Computed values

According to DFT-PBEsol, aluminum tantalate in Pbcn (-1.6% biaxial strain in the (010) plane) has a calculated minimum vertical band gap of 3.350 eV.

At the GW (G0W0 from PBE) level, InN3ScY in P3m1 shows a calculated minimum vertical band gap of 2.885 eV.

At the DFT-PBEsol level, beta-Ge3N4 in P63/m shows a calculated minimum vertical band gap of 1.981 eV.

According to PBE0@PBE, ordered Ge1.5Si1.5N4 in R3 (+0.75% biaxial strain in the (0001) plane) has a calculated minimum vertical band gap of 4.958 eV.

At the DFT-r2SCAN level, SrTiGeO5 in P21/c (+2.4% biaxial strain in the (001) plane) shows a calculated minimum vertical band gap of 3.368 eV.

According to DFT (LDA), PtSe8Sn3 in C2/m (-0.5% biaxial strain in the (001) plane) has a calculated minimum vertical band gap of 0.671 eV.

According to DFT-PBE, tetragonal PbTiO3 in P4mm (+3% uniaxial strain along [001]) has a calculated minimum vertical band gap of 2.636 eV.

At the DFT-PBE level, BGaIn3N5 in R3m shows a calculated minimum vertical band gap of 0.154 eV.

At the DFT-PBE level, an isolated sheet of germanium disulfide (+1.6% biaxial strain in its plane) shows a calculated minimum vertical band gap of 1.482 eV.

At the DFT-PBEsol level, NNaSn in P63mc (-3% uniaxial strain along [0001]) shows a calculated minimum vertical band gap of 1.356 eV.

According to DFT-HSE06, zinc-blende ZnSe in F-43m has a calculated minimum vertical band gap of 2.519 eV. As measured, it has a band gap of 2.58 eV (298 K, direct).

At the DFT-PBE level, silica in P212121 (-1.5% biaxial strain in the (100) plane) shows a calculated minimum vertical band gap of 5.601 eV. As measured, unstrained SiO2 (P42/mnm) has an optical gap of 8.75 eV (single crystal, 290 K, optical absorption threshold).

According to DFT-HSE06, InN3Sc2 in Immm (-1.2% biaxial strain in the (001) plane) has a calculated minimum vertical band gap of 2.800 eV.

At the DFT-PBE level, ordered Hf0.25Zr0.75O2 in Amm2 (at 10 GPa) shows a calculated minimum vertical band gap of 4.252 eV.

At the MS2 level, 1T-zirconium diselenide in P-3m1 (on the lattice of SnSe2) shows a calculated minimum vertical band gap of 1.033 eV. Experiment gives unstrained ZrSe2 (P-3m1) a smallest direct gap of 1.61 eV.

At the PW91 level, alpha-gallium(III) oxide (-2% uniaxial strain along [0001]) shows a calculated minimum vertical band gap of 3.015 eV. Measurements on unstrained Ga2O3 (corundum, R-3c) find a smallest direct gap of 5.32 eV.

According to HSE06@PBE, HgMg3S4 in Pm (at 4.5 GPa) has a calculated minimum vertical band gap of 2.980 eV.

At the DFT-PBE level, ordered Sn0.125Si0.875C in P3m1 (+4.5% shear strain between [0001] and [1-100]) shows a calculated minimum vertical band gap of 2.361 eV.

At the HSE06@PBE level, Hf2ZrSSe5 in P3m1 (+1% biaxial strain in the (0001) plane) shows a calculated minimum vertical band gap of 1.917 eV.

At the DFT-PBE level, strontium hafnium selenide in Pm-3m shows a calculated minimum vertical band gap of 0.909 eV.

At the PW91 level, ZnTe in F-43m (at 3 GPa) shows a calculated minimum vertical band gap of 1.306 eV. Measurements on ZnTe (cubic, F-43m) at ambient pressure find a band gap of 2.26 eV (300 K).

At the PBE0 level, ordered Sc0.5In0.25Ga0.25N in P21/m (-2.4% biaxial strain in the (001) plane, other dimensions held) shows a calculated minimum vertical band gap of 3.263 eV.

According to DFT-PBEsol, N2OTi2 in Cmc21 has a calculated minimum vertical band gap of 2.109 eV.

At the DFT-r2SCAN level, novgorodovaite (CaCH2O3Cl) (-0.5% biaxial strain in the (001) plane) shows a calculated minimum vertical band gap of 4.119 eV.

At the PBE0 level, rock-salt YN in Fm-3m (+0.8% biaxial strain in the (001) plane) shows a calculated minimum vertical band gap of 2.312 eV. Experimentally, unstrained YN (Fm-3m) has a smallest direct gap of 1.45 eV (powder, optical absorption edge).

At the HSE06@PBE level, ordered Mg0.5Zn0.5SiO3 in Cm shows a calculated minimum vertical band gap of 5.607 eV.

At the PBE+D3 level, ordered AlP0.5Sb0.5 in R3m (at 1 GPa) shows a calculated minimum vertical band gap of 0.409 eV.

At the LAK level, Sr2HfSnO6 in C2/m shows a calculated minimum vertical band gap of 4.968 eV.

According to DFT-r2SCAN, Ge2Sc2Te5 in P-3m1 (+0.8% biaxial strain in the (0001) plane) has a calculated minimum vertical band gap of 0.744 eV.

According to DFT-HSE06, GaGe2SbSe5 in P3m1 has a calculated minimum vertical band gap of 0.593 eV.

At the WC level, an isolated sheet of InSbSeTe2 shows a calculated minimum vertical band gap of 0.610 eV.

According to r2SCAN+rVV10, Al2InN3 in Cmc21 (-0.75% uniaxial strain along [001]) has a calculated minimum vertical band gap of 1.977 eV.